DFT results

| Formula | Space group | System | Method | Remark | Result | measured |
|---|---|---|---|---|---|---|
| Zn2InMo | P4/mmm | - | DFT (PBEsol) | doubtful | ⟨v_F⟩ 5.833 10⁵ m/s | - |
| MnSr2O2Cl2 | I4/mmm | uniaxially strained by +1.6% along [001], zero transverse strain | DFT-LDA | - | magnetic moment 0.62 μB/atom | - |
| Al2PdSe4 | P-42m | - | DFT (PBEsol) | without LO-TO splitting | highest-frequency Γ mode without LO–TO splitting 393 cm⁻¹ | - |
| La2Se2HF | P-6m2 | - | SCAN | - | reciprocal of the direction-averaged inverse hole effective mass 1.012 m0 | - |
| InSbF6 | C2/m | - | SevenNet-0 (machine-learned potential) | - | E_form -2.37 eV/atom | - |
| cubic cadmium peroxide | - | - | HSE06 hybrid DFT | - | calculated direct band gap 3.089 eV | - |
| ScPO4 | Cmmm | - | WC | - | average volume per atom 9.6 Å³/atom | ScPO4 (I41/amd): volume = 10.50 Å³/atom (diffraction) |
| GaIn2Zr | I4/mmm | - | r2SCAN meta-GGA | - | a-axis length 4.106 Å; c-axis length 9.786 Å; theoretical density 7.861 g/cm³; mean NN distance 2.904 Å; smallest first-neighbour distance of gallium 2.904 Å; longest Ga bond length in the first coordination shell 3.194 Å | - |
| Al3Ga2P3N2 | R3m | - | r2SCAN meta-GGA | - | average volume per atom 16.4 Å³/atom | - |
| ZnBeTe2 | P-4m2 | uniaxially strained by +1.5% along [001], zero transverse strain | mTASK | - | calculated direct band gap 3.412 eV | - |
| Tl2KRbBr2Cl2 | P2/m | - | DFT (PBEsol) | - | isotropic shear modulus μ (Hill approximation) 7.78 GPa; E_Hill 20.48 GPa; highest Gamma-point phonon wavenumber of the calculated cell 128.7 cm⁻¹; E_mix (ref. RbKTl2Cl4 and RbKTl2Br4, both P2/m) 10.45 meV atom⁻¹; Poisson's ratio (Voigt–Reuss–Hill average) 0.316; longitudinal acoustic velocity (polycrystalline average) 2.515 km/s | - |
| PbPdPt | C2/m | - | DFT (PBEsol) | - | average volume per atom 17.9 Å³/atom | - |